First-principles data

Pb3(AsO4)2 (lead(II) arsenate) (space group C2/c) by hybrid DFT (HSE06) => mean atomic volume 17.3 Å³/atom; vs observed: Pb3(AsO4)2 (P21/c): volume 15.04 Å³/atom (diffraction)
body-centered tetragonal niobium dioxide (space group I4_1/a) by hybrid DFT (HSE06) => mean atomic volume 11.6 Å³/atom; vs observed: volume 11.69 Å³/atom (diffraction)
Mg2Ge3O8 (space group C2/m) by r2SCAN+rVV10 => mean atomic volume 10.2 Å³/atom
InS (indium monosulfide) (space group P6_3/mmc) by r2SCAN+rVV10 => mean atomic volume 26.3 Å³/atom; vs observed: InS (Pnnm): volume 23.29 Å³/atom (diffraction)
InZn2AgPo4 (space group I-42m) by DFT (r2SCAN) => mean atomic volume 34.4 Å³/atom
Nd2Zn6Ge3 (space group P-62m) by DFT (r2SCAN) => mean atomic volume 18.5 Å³/atom; vs observed: volume 18.75 Å³/atom (diffraction)
GaNb8C4 (space group C2/m) by DFT (r2SCAN) => mean atomic volume 14.2 Å³/atom
MoZrSi (space group Pnma) by DFT (r2SCAN) => mean atomic volume 16.9 Å³/atom
In3GaTi2O10 (space group P21) by r2SCAN+U => mean atomic volume 11.3 Å³/atom
HgNdCsTe3 (space group Cmcm) by r2SCAN+rVV10 => mean atomic volume 37.9 Å³/atom
CdCu2GeTe3S (space group Cm) by r2SCANh => mean atomic volume 26.1 Å³/atom
Al7YN8 (space group Cm) by hybrid DFT (HSE06) => mean atomic volume 11.2 Å³/atom
ThAgSn2 (space group I4/mmm) by r2SCAN+rVV10 => mean atomic volume 25.1 Å³/atom
Bi3TeS2 (space group P-3m1) by vdW-DF-cx => mean atomic volume 29.1 Å³/atom
Fe4CaSb12 skutterudite by DFT (r2SCAN) => mean atomic volume 22.9 Å³/atom
Bi2PdLi (space group P-3m1) by DFT (r2SCAN) => mean atomic volume 23.4 Å³/atom
VFeSbO6 (space group P4_2nm) by r2SCANh => mean atomic volume 10.5 Å³/atom
Na2SnCl6 (space group Pnnm) by hybrid DFT (HSE06) => mean atomic volume 28.8 Å³/atom
Ru6Ca4O19 (space group I23) by DFT (r2SCAN) => mean atomic volume 12.9 Å³/atom
Sc2SBr2 (space group R-3m) by rev-vdW-DF2 => mean atomic volume 22.6 Å³/atom
LaCoSiN (space group P4/nmm) by DFT (r2SCAN) => mean atomic volume 15.1 Å³/atom
Sc8N5 (space group R-3m) by DFT (r2SCAN) => mean atomic volume 14.4 Å³/atom
ZnCd2Te2Se (space group Cmc2_1) by r2SCAN+rVV10 => mean atomic volume 30.1 Å³/atom
Zn2GeS4 (space group I-4) by r2SCAN+rVV10 => mean atomic volume 20.3 Å³/atom